Computed values

Calculations on In3CuN2S2 (P-4m2) with r2SCAN meta-GGA (remark: without LO-TO splitting) yield a highest Γ-point phonon frequency of 514 cm-1.

With HSE12s, we obtain for Al3InN2As2 (P3m1) (remark: without LO-TO splitting) a highest Γ-point phonon frequency of 717 cm-1.

With r2SCAN meta-GGA, we obtain for the barium iridium oxide Ba2IrO4 (I4/mmm) (under biaxial strain of +1% in the (110) plane, other dimensions fixed) (remark: without LO-TO splitting) a highest Γ-point phonon frequency of 526 cm-1.

With DFT (PBEsol), we obtain for the cadmium tin sulfide CdSnS3 (Pnma) (remark: without LO-TO splitting) a highest Γ-point phonon frequency of 338 cm-1.

With SevenNet-l3i5 (machine-learned potential), we obtain for the calcium aluminum tantalum oxide Ca2AlTaO6 (Fm-3m) (remark: without LO-TO splitting) a highest Γ-point phonon frequency of 886 cm-1.

With SevenNet-0 (machine-learned potential), we obtain for VAlGaInAs4 (Pm) (remark: without LO-TO splitting) a highest Γ-point phonon frequency of 286 cm-1.

With DFT (PBEsol), we obtain for the scandium yttrium gallium nitride ScY2Ga2N5 (R3m) (with the lattice vectors of ScIn2Ga2N5) (remark: without LO-TO splitting) a highest Γ-point phonon frequency of 735 cm-1.

With rVV10, we obtain for GeBi4Te7 (P-3m1) (ε_[11-20] = -0.8%, uniaxial) (remark: without LO-TO splitting) a highest Γ-point phonon frequency of 139 cm-1.

With r2SCAN meta-GGA, we obtain for the magnesium mercury sulfide Mg3HgS4 (P-43m) (under biaxial strain of +3% in the (110) plane, other dimensions fixed) (remark: without LO-TO splitting) a highest Γ-point phonon frequency of 310 cm-1.

Calculations on SiC (Imm2) (under 10 GPa pressure) with DFT (PBEsol) (remark: without LO-TO splitting) yield a highest Γ-point phonon frequency of 980 cm-1. In experiments on SiC (3-layer polytype, F-43m) at ambient pressure, the highest zone-centre phonon is 795 cm⁻¹ (Raman).

Calculations on Nb2Zr2CN (P2/m) with DFT (PBEsol) (remark: without LO-TO splitting) yield a highest Γ-point phonon frequency of 649 cm-1.

With DFT (PBEsol), we obtain for intermetallic Zr2MoPd (P4/mmm) (with the lattice vectors of Ti2MoPd) (remark: without LO-TO splitting) a highest Γ-point phonon frequency of 288 cm-1.

Calculations on Mg3Te2S (Cc) (under 1 GPa pressure) with r2SCAN meta-GGA (remark: without LO-TO splitting) yield a highest Γ-point phonon frequency of 329 cm-1.

Calculations on intermetallic LaNiBi (P63/mmc) with r2SCAN meta-GGA (remark: without LO-TO splitting) yield a highest Γ-point phonon frequency of 185 cm-1.

With DFT (PBEsol), we obtain for intermetallic MgPd2Ga (P4/mmm) (remark: without LO-TO splitting) a highest Γ-point phonon frequency of 293 cm-1.

Calculations on the palladium silver sulfide Pd5AgS (P4/mmm) with HISS (remark: without LO-TO splitting) yield a highest Γ-point phonon frequency of 272 cm-1.